Pd$_{3}$Ni$_{3}$Ag$_{2}$AuIn$_{6}$ in R3, rhombohedral / hybrid DFT (HSE06) / atomic volume: 18.2 Å³/atom
CoPt$_{2}$Ni$_{9}$ in P4/mmm, tetragonal, +0.8% uniaxial strain along [100] / EAM (force field) / atomic volume: 11.3 Å³/atom
NbRu$_{5}$C$_{4}$ in P4/mmm, tetragonal / hybrid DFT (HSE06) / atomic volume: 10.6 Å³/atom
LiCoC$_{4}$O$_{4}$ in P-43m, cubic / DFT (LDA) / atomic volume: 16.7 Å³/atom
BaHgAsF in P4/nmm, tetragonal, at 4.5 GPa / vdW-DF3-opt2 / atomic volume: 21.3 Å³/atom
Sn5C3Ge2 in P3m1 / rev-vdW-DF2 / atomic volume: 21.8 Å³/atom
AgSnGaF$_{6}$ in P3, trigonal / rev-vdW-DF2 / atomic volume: 13.8 Å³/atom
SrBiFeTiO$_{6}$ in R3, rhombohedral / PET-OMat-S (machine-learned potential) (remark: not the ground state) / atomic volume: 12.8 Å³/atom
PbZn$_{4}$S$_{3}$Se$_{2}$ in I-4m2, tetragonal / PET-MAD-S 1.6 (machine-learned potential) / atomic volume: 23.3 Å³/atom
Ir2NiCuAl6 in Amm2 / DFT (r2SCAN) / atomic volume: 13.5 Å³/atom
Ba$_{3}$SiS$_{4}$O in R3m, rhombohedral, at 2 GPa / r2SCAN+SOC / atomic volume: 26.8 Å³/atom
Zr$_{3}$O in P6$_{3}$22, hexagonal / DFT-PBEsol / atomic volume: 17.4 Å³/atom [lab value: Zr3O (R-3c): volume = 17.83 Å³/atom (diffraction)]